First-principles data

FeMn3Ni3 in P1, No. 1 by DFT (r2SCAN) → net magnetization 0.00 μ_B/atom
AgAuMg in I4mm, No. 107 by OFR2 → calculated band gap 0.00 eV
Mo2O8V in C2/m, No. 12, keeping the TaMo2O8 lattice by DFT (LDA) → net magnetization 0.08 μ_B/atom
double perovskite barium zinc tungstate by DFT-PBEsol → density ρ 7.778 g/cc, average distance from each atom to its closest neighbor 2.135 angstrom, unit-cell parameter a 8.089 angstrom, average Zn-site bond length (6 nearest neighbors) 2.114 angstrom; vs experiment: a = 8.118 Å (diffraction)
C28H26Ge2 in P-1, No. 2 by rVV10 (remark: doubtful: two programs disagree under rVV10) → electron effective mass m* 2.65 m₀
InGa4P2As3 in Imm2, -3% uniaxial strain along [010] by hybrid DFT (HSE06) → maximum first-shell bond length around arsenic 2.584 angstrom, average strain perpendicular to the loading direction 0.682 %
Ag6Au in R-3m, No. 166, at 10 GPa by DFT (r2SCAN) → near-Fermi-level density of states (DOS, window half-width ≈ 0.2 eV) 0.256 states/eV per atom
Al3FeMn2 in P4/mmm, No. 123, (001)-plane biaxial strain: -1% by DFT (r2SCAN) → near-Fermi-level density of states (DOS, window half-width ≈ 0.4 eV) 0.622 states/eV per atom, spin polarization near E_F -10.89 %, maximum site-projected spin moment 2.369 μ_B
hydrogen chloride in Pnma, No. 62, at 6 GPa by HSE06+BSE → E_b (lowest direct exciton) 0.872 eV, n(589 nm) with excitonic effects 1.940
nitrogen in C2/m, No. 12 by DD-RSH-CAM → calculated min. direct gap 15.52 eV; vs experiment: N2 (Pa-3): optical gap = 8.5 eV (film, 6 K, VUV absorption)
NbWCN in Pm, -0.5% biaxial strain in the (001) plane by DFT-PBEsol → calculated band gap 0.00 eV
barium orthosilicate in P21/m, No. 11, (100)-plane biaxial strain: -2.4% by DFT-PBEsol (remark: doubtful: two programs disagree under PBEsol) → hole eff. mass (directional harmonic avg.) 5.795 m₀
La2NiO6V in R-3, No. 148 by r2SCAN+rVV10 (remark: not the ground state; doubtful: it includes the strain energy of another functional's geometry) → formation enthalpy -3.05 eV/atom
fluorite-type strontium chloride in Fm-3m, No. 225 by GW (G0W0 from PBE) → calculated band gap 7.67 eV; vs experiment: band gap = 7.5 eV (Cl K and L2)
C8Nb3Si5 in P3m1, No. 156, at 9 GPa by DFT-PBEsol → calculated band gap 0.00 eV
Y2Pt4ZnIn3 in P-4m2 by SevenNet-0 (machine-learned potential) → formation enthalpy -0.72 eV/atom
W2Ag4CuNi in P4/nmm by DFT (r2SCAN) → density ρ 12.62 g/cc, average distance from each atom to its closest neighbor 2.761 angstrom, unit-cell parameter a 3.905 angstrom, lattice constant c 15.90 angstrom, average Ag-site bond length (12 nearest neighbors) 2.778 angstrom
Sr5Cd in P4/mmm by DFT (r2SCAN) → near-Fermi-level density of states (DOS, window half-width ≈ 0.2 eV) 1.179 states/eV per atom
NbNi3 in P21/m, No. 11 by MACE-MPA-0 (machine-learned potential) (remark: without LO-TO splitting) → highest phonon wavenumber at q = 0 (without LO–TO splitting) 249 cm⁻¹
B7InN8 in Imm2, No. 44 by r2SCAN+rVV10 → near-Fermi-level density of states (DOS, window half-width ≈ 0.4 eV) 0.039 states/eV per atom
Ba2O8Os3 in C2/m, No. 12 by PET-OMat-S (machine-learned potential) → lowest optical-branch frequency at the BZ center (negative for an imaginary mode) 87.65 cm⁻¹
Cs2US4 in I4/mmm by r2SCAN+D4 (remark: doubtful) → static k value 18.2
CdSSe5Zn5 in P3m1, No. 156, -1.6% [11-20] uniaxial strain by hybrid DFT (HSE06) → average volume per atom 23.4 Å³/atom
lead zirconate in R-3, No. 148, +1% [0001] uniaxial strain by DFT (r2SCAN) → unit-cell parameter a 5.557 angstrom, lattice constant c 19.51 angstrom, density ρ 6.617 g/cc, average distance from each atom to its closest neighbor 2.134 angstrom, shortest Zr–neighbor distance in the first coordination shell 2.097 angstrom, maximum first-shell bond length around zirconium 2.112 angstrom; vs experiment: unstrained PbZrO3 (Pbam): density = 8.3 g/cm³